[r²SCAN+rVV10] bcc Mo(100)/hexagonal WN(10-10) stack: work of separation = 3.81 J/m², shortest distance across = 2.04 Å, contact potential = -1.23 eV
[r²SCAN+rVV10] hexagonal Sc2O2S(0001)/rhombohedral Al2O3(0001) stack: work of separation = 1.40 J/m², shortest distance across = 1.81 Å, interface dipole = -0.786 eV
[r2SCAN] pyrite-type ZnS2: shear modulus = 41 GPa, Young's modulus = 105 GPa
[r²SCAN+rVV10] Fm-3m NaF(100) on I4/mmm CaO2(001), fit 2: work of separation = 0.325 J/m², shortest distance across = 2.41 Å, interface dipole = -0.302 eV
[r²SCAN+rVV10 with HSE06 band edges] vertical MoTeS/MoS2 heterostructure of monolayers (remark: this method failed a lab check: barrier for holes): hole barrier from the lower sheet into the upper = -0.0142 eV
[r²SCAN+rVV10 with HSE06 band edges] Fm-3m CdF2(111) on C2/c Ta2O5(111): valence offset (film less substrate) = -1.63 eV, conduction offset (film less substrate) = -1.09 eV
[r²SCAN+rVV10 with HSE06 band edges] monoclinic Te2O5(100) with a cubic NaCl(100) overlayer: valence offset (film less substrate) = 1.14 eV, conduction offset (film less substrate) = 4.49 eV
[r²SCAN+rVV10] cubic SrHg(110)/cubic SrF2(110) stack: shortest distance across = 2.58 Å, interface dipole = 2.12 eV
[r²SCAN+rVV10 with HSE06 band edges] tetragonal TeO2(100) with a rhombohedral Al2O3(01-12) overlayer: valence offset (film less substrate) = -1.09 eV, conduction offset (film less substrate) = 2.98 eV
[r²SCAN+rVV10] cubic TiN(100)/tetragonal Sr3Ti2O7(001) stack: shortest distance across = 1.95 Å, interface dipole = 1.37 eV
[r2SCAN] a-Lu0.7Al0.3O1.5 gate dielectric on 4H-SiC (remark: a learned potential made the glass): insulator density = 7.57 g/cm³, insulator's optical permittivity = 3.36
[r²SCAN with HSE06 band edges] Ru3Al/a-HfO2 interface (remark: a learned potential made the glass; doubtful): hole barrier = 3.65 eV
[r2SCAN] rhombohedral Zr8Hf3ScCsN16 (R3m, #160): volume = 16.6 Å³ per atom
[r²SCAN with HSE06 band edges] NbB2 on top of InAlAs2(110) (remark: this method failed a lab check: a barrier's change between two contacts on one III–V crystal; this method failed a lab check: a barrier's change between two nitrides or other such compounds on Si or Ge): electron barrier = 0.404 eV, hole barrier = 0.956 eV
[r²SCAN+rVV10 with HSE06 band edges] cubic SiGe(110) with a spinel Mg2GeO4(110) overlayer: valence offset (film less substrate) = -3.42 eV, conduction offset (film less substrate) = 0.822 eV
[r2SCAN] trigonal TaNbCH (P3m1, #156): bulk modulus = 236 GPa
[r²SCAN+rVV10 with HSE06 band edges] monoclinic ScAl3N4(010) [wurtzite (11-20)] with an orthorhombic MgGeN2(010) overlayer: valence offset (film less substrate) = 0.0398 eV, conduction offset (film less substrate) = -0.834 eV
[r²SCAN+rVV10] cubic C(111)/thortveitite-type In2Si2O7(110) stack: shortest distance across = 1.42 Å
[r²SCAN+rVV10] Fm-3m SrS(100) on F-43m CuI(100): work of separation = 0.637 J/m², shortest distance across = 2.19 Å, interface dipole = -1.71 eV
[r²SCAN+rVV10 with HSE06 band edges] cubic Si(100) with a hexagonal ZnO(11-20) overlayer: valence offset (film less substrate) = -2.11 eV, conduction offset (film less substrate) = -0.708 eV; vs measured: the interface of ZnO with Si: valence band offset = 3.37 eV (Si's edge is the higher, film, B-doped hydrogenated microcrystalline Si on Al-doped ZnO, corrected for band bending, hard X-ray photoelectron spectroscopy)
[r2SCAN] Hf impurity in Al at T = 600 K: volume added per dissolved atom = 7.57 Å³
[r2SCAN] orthorhombic GaLaO3 (Pnma, #62): volume = 11.8 Å³ per atom; vs measured: volume = 11.74 Å³/atom (diffraction)
[r²SCAN+rVV10] Fm-3m Na2Se(111) on R-3m KPrS2(0001): work of separation = 0.604 J/m², shortest distance across = 2.90 Å, interface dipole = 2.47 eV
[r2SCAN] Sc4VMo7B8C4 (Amm2), partner: MgO(001): work of adhesion to MgO(001) by r2SCAN = 0.89 J/m², wetting ratio with MgO(001) by r2SCAN = 0.14